Computed values

1. orthorhombic intermetallic Zr4PdZn [Cmmm, no. 65]: SevenNet-l3i5 (machine-learned potential) G_VRH 24.38 GPa, Young's modulus E in the Hill approximation 67.81 GPa, Poisson's ratio (Voigt–Reuss–Hill average) 0.391, aggregate compressional wave velocity VP 4.330 km s⁻¹, polycrystalline transverse sound velocity 1.835 km s⁻¹, Debye temperature from elastic wave velocities 225.6 K
2. NiAgCu3 [Imm2]: DFT-PBEsol formation energy 0.08 eV/atom
3. rhombohedral intermetallic NiCu2In4 [R-3m, no. 166]: DFT-HSE06 average volume per atom 19.6 Å^3/atom
4. monoclinic intermetallic ZnSn2 [C2/m, no. 12]: DFT (LDA) computed E_gap 0.00 eV
5. rhombohedral Cd2Zn5Te7 (cadmium zinc telluride) [R3m, no. 160]: DFT-r2SCAN crystallographic density Dx 5.634 g/cc, average nearest-neighbour interatomic distance 2.673 Å, unit cell dimension a 4.398 Å, c 76.28 Å, mean Te-site bond distance (CN = 4) 2.706 Å
6. tetragonal Fe3Si4 (iron silicide) [I4/mmm, no. 139]: PET-OMat-S (machine-learned potential) lowest optical phonon frequency at Γ (imaginary shown as negative) 88.82 1/cm
7. monoclinic Mg2SnPbS2Se2 [Cm, no. 8]: optB88-vdW average volume per atom 23.8 Å^3/atom
8. monoclinic SrGeAs2O8 [C2/m, no. 12], at the lattice parameters of BaGeAs2O8: GW (G₀W₀@HSE06) computed E_gap 6.21 eV
9. rhombohedral Ge3C [R3m, no. 160]: DFT-PBEsol formation energy 0.56 eV/atom
10. hexagonal Zr2AlC (zirconium aluminum carbide) [P63/mmc, no. 194], at the lattice parameters of Ta2AlC: HISS+SOC computed E_gap 0.00 eV
11. CsAcSe2 [R-3m]: DFT-HSE06 computed E_gap 3.21 eV
12. beta-WB [Cmcm, no. 63], -1.2% axial strain in the [010] direction: HISS computed E_gap 0.00 eV; vs lab value: unstrained WB (Cmcm): band gap = 0 eV (a metal, no gap)